DFT results

DFT-PBEsol predicts that D019 Ni₃Sn (0001) (slab thickness = 8.4 Å) has a work function of 4.84 eV.
DFT-PBE gives the point defect Sb_{S} in ordered CsNaTe₀.₅S₀.₅ (P4mm) (1 out of 4) a ΔE_sub of 2.47 eV.
DFT-PBEsol gives the (100) surface of IrPdGe (P4/nmm) (7.8 Å film) (remark: doubtful: it includes the strain energy of another functional's geometry) a specific surface energy of 1.61 J/m2.
PBE+D3(BJ) gives a vanadium-for-W substitution (site 2 of 2) in ordered W₀.₅Mo₀.₅S₁.₇₅Se₀.₂₅ (Cm) (1 out of 4) a ΔE_sub of -0.16 eV.
DFT (LDA) predicts that rhombohedral MoS₂ has a calculated band gap of 0.72 eV.
PET-OMAD-S (machine-learned potential) predicts that Mg substituting for Ga in In2GaAs2Sb (P3m1) (1 in 4) has a ΔE_sub of -0.35 eV.
DFT-HSE06 predicts that Ti2SiGeO8 (Immm) (remark: doubtful: it includes the strain energy of another functional's geometry) has a mixing energy relative to TiGeO₄ and TiSiO₄ in the Cmmm structure of 2.878 meV atom⁻¹.
DFT (LDA) predicts that a sheet of MnSb₂F₁₂ (P1̄) (thickness 1 layer) has a highest spin magnetic moment among all atomic sites of 4.829 μ_B.
DFT-PBEsol predicts that W₂ReO₉ (tungsten rhenium oxide) (Cmmm) has an electronic DOS in a window of about ±0.4 eV centered on the Fermi energy of 0.132 states/eV per atom.
PBE+D3(BJ) predicts that a sheet of 1T-HfSe₂ (4-layer) has an ionization potential (IP) of 5.44 eV.
DFT-PBEsol gives a sheet of Hf₃Se₂S₄ an average two-dimensional elastic modulus E_2D of 77.15 N/m.
r²SCAN+rVV10 gives a sheet of GeSb₂SeTe₃ (R3m) (2-layer) (remark: doubtful: the k-points may have missed a band edge, or a crossing of bands) an ionization potential (IP) of 4.32 eV.
DFT-r2SCAN predicts that B27 FeB (010) (slab thickness = 5.9 Å) has an electronic DOS in a window of about ±0.2 eV centered on the Fermi energy of 0.537 states/eV per atom, a spin polarisation of the electronic states near the Fermi level of -57.28 % and a highest spin magnetic moment among all atomic sites of 2.192 μ_B.
r²SCAN+D3(BJ) gives a neutral Ta vacancy (next to 3 S and 3 Se) in Ta2Mo2SSe7 (P3m1) (36-atom cell) an electronic DOS in a window of about ±0.4 eV centered on the Fermi energy of 0.268 states/eV per atom.
PBE+D3(BJ) predicts that BVCGe (R3m) has a formation enthalpy of 0.13 eV per atom.
When TaSi2 (P6222) is measured, the work function is 4.71 eV (298 K). vdW-DF-cx gives C40 TaSi₂ (0001) (P6₄22) (slab thickness = 6.6 Å) a work function of 4.34 eV.
DFT-PBE predicts that Ba3Sr3GaBiO2 (P-4m2) has an electronic DOS in a window of about ±0.4 eV centered on the Fermi energy of 0.331 states/eV per atom.
DFT-PBEsol gives the neutral point defect V_{Al} in intermetallic MgAl₂ (Fd3̄m) (48 atoms per supercell) an electronic DOS in a window of about ±0.4 eV centered on the Fermi energy of 0.435 states/eV per atom.
DFT-PBE predicts that intermetallic Au₂InGa₂ (P6₃/mmc) has an electronic DOS in a window of about ±0.4 eV centered on the Fermi energy of 0.370 states/eV per atom.
PBE+D3(BJ) predicts that Ga2TeSe (P3m1) (remark: without LO-TO splitting) has a highest Γ-point phonon frequency of 294 cm^-1.
In the lab, SrO (Fm-3m) shows an electron affinity of 1 eV. DFT-PBE gives the (110) surface of rock-salt SrO (Fm-3m) (5.4 Å film) a CBM depth below vacuum of 1.83 eV.
LAK predicts that Cl substituting for O (3-fold site) in LaTi2BiO6 (R32) (1 in 18) has an electronic DOS in a window of about ±0.4 eV centered on the Fermi energy of 0.443 states/eV per atom.
PBE+D3 predicts that ordered GaAs₀.₇₅P₀.₂₅ (P4̄3m) has a G_VRH of 44.68 GPa, a Young's modulus (Voigt–Reuss–Hill average) of 111.3 GPa, a mixing energy relative to GaAs and GaP in the F4̄3m structure of 5.644 meV atom⁻¹, a Poisson's ratio (Voigt–Reuss–Hill average) of 0.246, an empirical-model Hv of 6.747 GPa and a v_L (polycrystal) of 5.228 km s⁻¹.
PBE+D3(BJ) predicts that the neutral point defect V_{Al} (next to 1 Al and 3 S) in ordered AlSe₀.₅S₀.₅ (P6̄m2) (32 atoms per supercell) has a mean outward NN displacement Δr around the defect of -0.614 angstrom and a maximum displacement of a host atom from its unrelaxed position of 1.244 angstrom.
DFT (LDA) predicts that ordered Sc₀.₇₅Al₀.₁₂₅In₀.₁₂₅N (P2) has a hole effective mass (harmonic mean over directions) of 0.453 m_e.
vdW-DF2 predicts that the point defect Cl_{Se} (next to 3 Ga) in ordered In₀.₇₅Ga₀.₂₅Se₀.₅S₀.₅ (P3m1) (biaxial ε_∥ = -3% on (0001), 12.5% Cl) (remark: doubtful: the moment doesn't fit the electron count, so bands are partly filled on this k-mesh) has a M_tot per cell of 0.555 μ_B and a highest spin magnetic moment among all atomic sites of 0.097 μ_B.
DFT-PBE gives the (112̄0) facet of Ba₂PtAuAs₂ (barium platinum gold arsenide) (P6̄m2) (slab thickness = 6.7 Å) a work function of 3.37 eV.
PET-MAD-S 1.6+D3(BJ) (machine-learned potential) gives ordered Al₀.₅Ga₀.₅P₀.₅As₀.₅ (I2₁2₁2₁) a mixing energy relative to Al₂PAs and Ga₂PAs in the P4̄m2 structure of 1.633 meV atom⁻¹.
PET-MAD-S 1.6+D3(BJ) (machine-learned potential) predicts that YInGa₄Al₂N₈ (Pm) has a formation enthalpy of -0.92 eV per atom.
Experimentally, Fe0.333Co0.333Ni0.333 (alloy, Fm-3m) has a saturation moment per atom of 1.702 μB (5 K, SQUID magnetometry). DFT-PBEsol gives intermetallic FeCoNi (P3m1) a net magnetization of 1.57 μ_B/atom.
Experiment gives undoped Sb2SeTe2 (alloy, R-3m) a band gap of 0.38 eV (4.2 K, infrared transmission). PBE0@PBE gives a neutral Te vacancy (site 1 of 4) in Sb2SeTe2 (P1) (30-atom cell) a calculated maximum gap around the Fermi energy of 1.234 eV and a calculated energy separation between the highest filled and lowest empty states of 1.234 eV.
r²SCAN+D3(BJ) gives a sheet of ZrSSe (P3m1) (5-layer) (remark: doubtful) a CBM depth below vacuum of 5.14 eV.